We ran r2SCAN on triclinic RuSb2Te in P-1, triclinic and found that its G is 65 GPa and its elastic modulus (E) is 159 GPa.
We ran r2SCAN on triclinic K3BiO4 in P-1, triclinic and found that its computed smallest direct gap is 1.86 eV.
We ran rev-vdW-DF2 on trigonal LiErS2 in P-3m1, trigonal and found that its cell volume per atom is 19.9 Å^3/atom.
When orthorhombic MgMn2Ni3Si3 in Pnma, orthorhombic is calculated with a learned potential, on a structure that the potential relaxed and DFT didn't, the mean atomic volume of the structure optimised with a machine-learned potential and not with DFT is 12.66 Å^3/atom, the MLIP formation energy (MLIP-relaxed structure, no DFT relaxation) is -0.429 eV per atom and the energy relative to competing phases from a machine-learning potential, on a geometry optimized with the potential but not with DFT is 36 meV per atom.
When cubic Sc5Mg3Ni2Cd2 in F-43m, cubic is calculated with r2SCAN, the net spin moment is 0.00 μB/atom.
When orthorhombic AgPdF3 in Pnma, orthorhombic is calculated with r2SCAN, the heat of formation is -1.33 eV per atom.
When hexagonal SmPdHg in P-62m, hexagonal is calculated with PBE, the mass density is 11.16 g/cm^3, the signed distance to the hull of all other phases (positive above) is -32 meV per atom and the DOS at the Fermi level is 0.77 per eV per atom.
We ran r2SCAN on orthorhombic La2MgBeO5 in Imma, orthorhombic and found that its mass density is 5.99 g/cm^3, its signed distance to the hull of all other phases (positive above) is 46 meV per atom and its cohesive energy Ec is 6.39 eV per atom.
We ran PBE on La2MoO6 in I-42m and found that its computed band gap is 3.59 eV. When it is measured, the band gap is 3.65 eV (powder, absorption edge from reflection spectrum).
We ran PBE on hexagonal LiSc7Mg2 in P-6m2, hexagonal and found that its heat of formation is 0.01 eV per atom.
When tetragonal zirconium orthosilicate in I4_1/amd, tetragonal is calculated with PBE, the G is 97 GPa and the elastic modulus (E) is 251 GPa. Experiment gives it a shear modulus of 109.3 GPa (single crystal, 295 K, Voigt-Reuss-Hill average of measured adiabatic elastic constants) and a Young's modulus of 210 GPa (zircon, ceramic, sintered, 5-15% porosity).
We ran r2SCAN on Y2Ni3Si5 in Ibam and found that its net spin moment is 0.00 μB/atom.
We ran r2SCAN on tetragonal AgZn2AlTe4 in I-42m, tetragonal and found that its heat of formation is -0.50 eV per atom.
When AlTi3N5 in Cm is calculated with r2SCAN, the heat of formation is -1.57 eV per atom.
We ran r2SCAN on monoclinic LaPdGe in C2/m, monoclinic and found that its net spin moment is 0.00 μB/atom.
We ran PBE on rhombohedral LiIrF6 in R-3, rhombohedral and found that its mass density is 4.61 g/cm^3, its signed distance to the hull of all other phases (positive above) is -29 meV per atom, its cohesive energy Ec is 3.90 eV per atom and its DOS at the Fermi level is 1.20 per eV per atom.